First-principles data

| Compound | Space group | Theory | Result | expt. |
|---|---|---|---|---|
| cubic NaCaNiH6 | No. 216 | r2SCAN | relative mass loss Δm/m_0 for the first H2 release step 1.58 % | - |
| chalcopyrite ZnGeAs2 | I-42d | r2SCAN | modulus of rigidity (G) 44 GPa; Young's modulus (Y) 109.1 GPa | - |
| orthorhombic Sr2PdO3 | No. 71 | HSE06 | calculated lowest direct bandgap 2.31 eV; calculated band gap with SOC 2.04 eV | - |
| Cs2PbBr4 | I4/mmm | r2SCAN+rVV10 | density 4.29 g/cm^3; E_hull (compound itself excluded from the hull) 37 meV/atom; cohesive energy of the solid 3.13 eV per atom | - |
| wolframite-type MgWO4 | - | AFQMC on the volume (with the RPA's size correction) | AFQMC bulk modulus 135.4 GPa; V_0 (AFQMC) 10.89 Å³ per atom; auxiliary-field quantum Monte Carlo correction to the volume -0.4 % | bulk modulus 144 GPa (single crystal, high-pressure single-crystal diffraction of Macavei and Schulz), volume 10.98 Å³/atom (diffraction) |
| monoclinic Sr2WO5 | No. 12 | HSE06 | net magnetic moment μ 0.00 μB per atom | - |
| orthorhombic BaCu2Te2 | No. 62 | HSE06+D3 | calculated lowest direct bandgap 1.15 eV; density 7.08 g/cm^3; E_hull (compound itself excluded from the hull) -29 meV/atom | - |
| monoclinic NaLa2TaO6 | No. 14 | r2SCAN | bulk modulus B 109 GPa | - |